Computed values

Ba3Fe(CN)3 (P6_3/m) was studied in DFT (r2SCAN), where its ΔHf equals -0.65 eV per atom.
LaThPS3 (P2_1/m) was studied in hybrid DFT (HSE06), where its calculated minimum vertical gap between the valence and conduction bands equals 0.78 eV.
Within DFT (r2SCAN), Gd4W4Os11 (R-3m) is found to have a crystallographic density Dx of 17.74 g/cm³, a formation energy with respect to competing phases of 117 meV atom⁻¹, a crystal binding energy relative to isolated atoms of 7.28 eV per atom and a D(EF) of 0.76 per eV per atom.
Within DFT (r2SCAN), Rb13O7 (Imm2) is found to have an average volume per atom of 26.6 Å3/atom.
Li3Mn2FeO6 (C2/m) was studied in r2SCAN+U+rVV10, where its ΔHf equals -2.06 eV per atom.
MgCl2 (Pnma) was studied in vdW-DF-cx, where its ΔHf equals -2.04 eV per atom. As measured, MgCl2 (R-3m) has a formation enthalpy of -641.7 kJ/mol (298 K, reviewed thermochemical data).
ZnInAlTe4 (I-4) was studied in r2SCAN+rVV10, where its crystallographic density Dx equals 5.35 g/cm³, its formation energy with respect to competing phases equals 1 meV atom⁻¹ and its crystal binding energy relative to isolated atoms equals 3.10 eV per atom.
Within DFT-PBE, Cs2PtSb2 (Cmmm) is found to have a saturation magnetic polarisation Js of 0.03 T, a magnitude of the spin polarisation P at the Fermi energy of 19 % and an energy advantage of parallel spin alignment over the best alternative arrangement of 5 meV per magnetic atom.
wurtzite InP (P6_3mc) was studied in hybrid DFT (HSE06), where its average volume per atom equals 25.7 Å3/atom. Experimentally, InP (F-43m) has a volume of 25.41 Å³/atom (diffraction).
Within DFT (r2SCAN), Mn5RhIr2 (Cmmm) is found to have a net spin moment of 0.53 μ_B/atom.
RbBiMgPdO6 (P312) was studied in r2SCAN+rVV10, where its K0 equals 56 GPa.
Sr8Fe3N8 (C2/m) was studied in DFT (r2SCAN) (remark: the magnetic order is undecided), where its highest magnetic moment on any atom equals 2.53 Bohr magnetons and its magnitude of the spin polarisation P at the Fermi energy equals 0.0 %.
Hf2Pd2Tl (P4/mbm) was studied in DFT (r2SCAN), where its net spin moment equals 0.00 μ_B/atom.
Within PBE against the same structure, KNi2P2 (I4/mmm) (compare: structure) is found to have a PBE energy relative to the lower-energy structure reported in the trial of 36 meV atom⁻¹.
Within r2SCAN+U, BeCo2OF4 (I41/amd) is found to have a ΔHf of -2.44 eV per atom.
Within DFT (r2SCAN), SnTaS2 (P6_3/mmc) is found to have an average volume per atom of 21.0 Å3/atom. In experiments on it, the volume is 20.49 Å³/atom (diffraction).
iseite (Mn2Mo3O8) was studied in DFT (r2SCAN), where its calculated electronic band gap equals 1.10 eV.
SnF4 (I41/a) was studied in r2SCAN+rVV10, where its calculated electronic band gap equals 4.42 eV.
Within DFT (r2SCAN), Sc2TiBe3Si3 (P-62m) is found to have a ΔHf of -0.58 eV per atom.
Within DFT (r2SCAN), Cr3ReO6F2 (Cmmm) is found to have an average volume per atom of 10.4 Å3/atom.
Within DFT (r2SCAN), Fe4NiP (C2/m) is found to have a net spin moment of 1.81 μ_B/atom.
Rb2AgBSe4 (Cm) was studied in r2SCAN+rVV10, where its average volume per atom equals 29.8 Å3/atom.
CsSnCl3 (R3m) was studied in DFT (r2SCAN), where its crystallographic density Dx equals 3.34 g/cm³, its formation energy with respect to competing phases equals 23 meV atom⁻¹ and its crystal binding energy relative to isolated atoms equals 3.21 eV per atom. Measurements on CsSnCl3 (monoclinic, P21/c) find a density of 3.45 g/cm³ (single crystal, directly measured density).
Co3FeO4 (I222) was studied in r2SCAN+U, where its crystallographic density Dx equals 5.13 g/cm³ and its formation energy with respect to competing phases equals 57 meV atom⁻¹.
Within r2SCAN+U, with Eu²⁺ and U = 5 eV, EuH2P2O5 (Amm2) is found to have a lowest empty 4f level in r2SCAN+U of 13.3 eV and a highest filled 4f level in r2SCAN+U of 2.7 eV.
CuFeF4 (P21/c) was studied in r2SCAN+U, where its net spin moment equals 0.00 μ_B/atom.
Within PET-OMat, quasi-harmonic to first order, on a structure that the potential relaxed and DFT didn't, spinel MgCr2O4 is found to have a thermal expansion coefficient along the c axis at room temperature from a machine-learned potential of 5.8 ppm/°C. In the lab, MgCr2O4 (Fd-3m) shows a linear thermal expansion coefficient of 7.9 10⁻⁶/K (298 to 1273 K).
Within DFT-PBE, BaTa2O6 (P-62c) is found to have a ΔHf of -2.85 eV per atom.
Ti3Pt3BeSb2 (P3m1) was studied in DFT (r2SCAN), where its crystallographic density Dx equals 9.67 g/cm³ and its crystal binding energy relative to isolated atoms equals 5.20 eV per atom.
Within hybrid DFT (HSE06), Zr2OSe3 (P2_1/m) is found to have a calculated minimum vertical gap between the valence and conduction bands of 1.92 eV.
Rb3Bi2Cl9 (P321) was studied in r2SCAN+rVV10, where its net spin moment equals 0.00 μ_B/atom.
CsCuF5 (P4/mmm) was studied in DFT (r2SCAN), where its net spin moment equals 0.00 μ_B/atom.